HSE06+BSE gives MgPbS2 (Pmc21, no. 26) an E_b^exc of the direct-exciton ground state of 0.502 eV, a lowest dipole-allowed exciton energy of 2.670 eV and a BSE refractive index at 589 nm of 2.738. HSE06+BSE predicts that C8H14O4 (P1, no. 1) (2 GPa) has an E_b^exc of the direct-exciton ground state of 3.796 eV, a lowest dipole-allowed exciton energy of 5.928 eV and a BSE refractive index at 589 nm of 1.705. HSE06+BSE gives RbCaSbCl6 (P312) an E_b^exc of the direct-exciton ground state of 1.190 eV, a lowest dipole-allowed exciton energy of 3.278 eV and a BSE refractive index at 589 nm of 2.002. HSE06+BSE predicts that cesium silicofluoride (Cs2SiF6) (Fm-3m, no. 225) (keeping the Cs2RuF6 lattice) has an E_b^exc of the direct-exciton ground state of 1.708 eV and a BSE refractive index at 589 nm of 1.469. Measurements on unstrained Cs2SiF6 (Fm-3m) find a refractive index of 1.38 (at 589.3 nm). HSE06+BSE gives scandium trichloride (ScCl3) (Pmmn, no. 59) (keeping the YCl3 lattice) an E_b^exc of the direct-exciton ground state of 1.461 eV, a lowest dipole-allowed exciton energy of 3.360 eV, a strong-absorption edge at α = 10 × 10⁴ cm⁻¹ of 3.514 eV, a reflectivity R(λ = 589 nm) of 11.46 % and a n at 589 nm of 2.023. HSE06+BSE predicts that C3H12GaN (R3m, no. 160) has an E_b^exc of the direct-exciton ground state of 2.101 eV, a lowest dipole-allowed exciton energy of 4.883 eV and a BSE refractive index at 589 nm of 1.730. HSE06+BSE gives Sr2TeSe2 (I4/mmm) an E_b^exc of the direct-exciton ground state of 0.332 eV. HSE06+BSE gives C2CaO6Pb (R-3, no. 148) an E_b^exc of the direct-exciton ground state of 1.573 eV, a lowest dipole-allowed exciton energy of 4.833 eV, a strong-absorption edge at α = 10 × 10⁴ cm⁻¹ of 4.619 eV, a reflectivity R(λ = 589 nm) of 10.48 % and a n at 589 nm of 1.958. HSE06+BSE gives CaO12Sr3Zr4 (P-42m, no. 111) an E_b^exc of the direct-exciton ground state of 0.516 eV and a BSE refractive index at 589 nm of 2.169. HSE06+BSE predicts that PbB2ZrO6 (R-3) (at 4 GPa) has an E_b^exc of the direct-exciton ground state of 0.638 eV, a lowest dipole-allowed exciton energy of 4.958 eV and a BSE refractive index at 589 nm of 2.151. HSE06+BSE predicts that cubic potassium manganese trichloride (4 GPa) has an E_b^exc of the direct-exciton ground state of 1.084 eV, a lowest dipole-allowed exciton energy of 4.569 eV and a BSE refractive index at 589 nm of 1.832. HSE06+BSE predicts that Rb3SbO4 (Imm2) (on the lattice of Cs3SbO4) has an E_b^exc of the direct-exciton ground state of 1.744 eV and a lowest dipole-allowed exciton energy of 2.787 eV. HSE06+BSE predicts that InO4W (P-3m1, no. 164) has an E_b^exc of the direct-exciton ground state of 1.424 eV and a BSE refractive index at 589 nm of 1.971. HSE06+BSE predicts that LuO6TaTi (P-31c, no. 163) (keeping the LaTiTaO6 lattice) (remark: doubtful) has an E_b^exc of the direct-exciton ground state of 0.788 eV, a lowest dipole-allowed exciton energy of 4.149 eV and a BSE refractive index at 589 nm of 2.286. HSE06+BSE predicts that BaF6PbSr (Imm2, no. 44) (+2% uniaxial deformation along [100]) has an E_b^exc of the direct-exciton ground state of 1.521 eV, a lowest dipole-allowed exciton energy of 5.160 eV and a BSE refractive index at 589 nm of 1.715. HSE06+BSE predicts that B2O6PtSr (R-3, no. 148) has an E_b^exc of the direct-exciton ground state of 2.088 eV, a lowest dipole-allowed exciton energy of 3.583 eV and a strong-absorption edge at α = 10 × 10⁴ cm⁻¹ of 3.436 eV. G0W0+BSE predicts that HfO7SnSr3 (I4mm, no. 107) (keeping the Ca3HfSnO7 lattice) has an E_b^exc of the direct-exciton ground state of 0.631 eV, a lowest dipole-allowed exciton energy of 5.392 eV and a BSE refractive index at 589 nm of 2.014. HSE06+BSE predicts that Sn2SeSO10 (C2) (at 4.5 GPa) has an E_b^exc of the direct-exciton ground state of 0.890 eV and a BSE refractive index at 589 nm of 1.827. HSE06+BSE gives lanthanum yttriate (LaYO3) (R-3, no. 148) (remark: doubtful) an E_b^exc of the direct-exciton ground state of 0.668 eV, a lowest dipole-allowed exciton energy of 5.257 eV and a BSE refractive index at 589 nm of 2.083. HSE06+BSE predicts that Cl6CsI (R-3, no. 148) (-1.5% biaxial strain parallel to (0001)) has an E_b^exc of the direct-exciton ground state of 1.535 eV, a lowest dipole-allowed exciton energy of 2.312 eV and a strong-absorption edge at α = 10 × 10⁴ cm⁻¹ of 2.216 eV. G0W0+BSE gives MgHF (Pmn21) an E_b^exc of the direct-exciton ground state of 1.039 eV, a lowest dipole-allowed exciton energy of 6.919 eV, a strong-absorption edge at α = 10 × 10⁴ cm⁻¹ of 6.682 eV, a reflectivity R(λ = 589 nm) of 5.702 %, a n at 589 nm of 1.627 and a n at 193 nm of 2.597. HSE06+BSE predicts that Sr3V2O8 (C2) has an E_b^exc of the direct-exciton ground state of 1.910 eV, a lowest dipole-allowed exciton energy of 3.890 eV and a BSE refractive index at 589 nm of 2.001. HSE06+BSE predicts that ZnBi2O4 (C2/m) has an E_b^exc of the direct-exciton ground state of 0.346 eV and a BSE refractive index at 589 nm of 2.493. HSE06+BSE predicts that magnesium carbodiimide (MgCN2) (R-3m, no. 166) has an E_b^exc of the direct-exciton ground state of 1.395 eV and a BSE refractive index at 589 nm of 1.938.